Simulation summary

WC predicts that monoclinic Li2CoGeO4 [No. 10] has a formation energy of -1.75 eV/atom.

DFT (PBEsol) predicts that trigonal Ta4WZrC6 [No. 156] has a formation energy of -0.58 eV/atom.

DFT (PBE) gives HfZr2S6 [P-3m1] (remark: doubtful: it includes the strain energy of another functional's geometry) a formation energy of -1.28 eV/atom.

PW91 gives tetragonal SrZrO3 (remark: doubtful: it includes the strain energy of another functional's geometry) a formation energy of -3.47 eV/atom. Experiment gives SrZrO3 (Pnma) a formation enthalpy of -1767.3 kJ/mol (298 K).

DFT (PBEsol) gives tetragonal ZrCoAuIn [No. 99] (remark: doubtful: it includes the strain energy of another functional's geometry) a formation energy of -0.28 eV/atom.

LAK gives MoVP2Cl2 [P-6m2] (remark: doubtful: it includes the strain energy of another functional's geometry) a formation energy of -0.14 eV/atom.

DFT (PBEsol) predicts that CdZnO2 [P-6m2] (remark: doubtful: it includes the strain energy of another functional's geometry) has a formation energy of -1.09 eV/atom.

TPSS predicts that 4H-GeC [P63mc] (started as P63mc (form 1)) (remark: doubtful: it includes the strain energy of another functional's geometry) has a formation energy of 0.38 eV/atom.

r2SCAN meta-GGA gives C14 ZrMn2 (remark: doubtful: it includes the strain energy of another functional's geometry) a formation energy of 0.14 eV/atom. Experimentally, ZrMn2 (P63/mmc) has a formation enthalpy of -66.6 kJ/mol (high-temperature drop calorimetry).

DFT (PBE) gives hexagonal ZrWB4 [No. 187] a formation energy of -0.50 eV/atom.

PBE+U gives InMnNb2O8 [C2/c] a formation energy of -2.61 eV/atom.

SCAN gives monoclinic Ag3SnP7 [No. 11] (remark: doubtful: it includes the strain energy of another functional's geometry) a formation energy of -0.08 eV/atom.

DFT (PBEsol) predicts that hexagonal TiSiC2 [No. 186] (remark: doubtful: it includes the strain energy of another functional's geometry) has a formation energy of -0.07 eV/atom.

PET-OMat-S (machine-learned potential) gives tetragonal MnFePd6 [No. 123] a formation energy of -0.19 eV/atom.

PET-MAD-S 1.6 (machine-learned potential) predicts that trigonal CsTlTiCl6 [No. 156] has a formation energy of -1.89 eV/atom.

DFT-LDA predicts that hexagonal TaV2N3 [No. 187] has a formation energy of -1.51 eV/atom.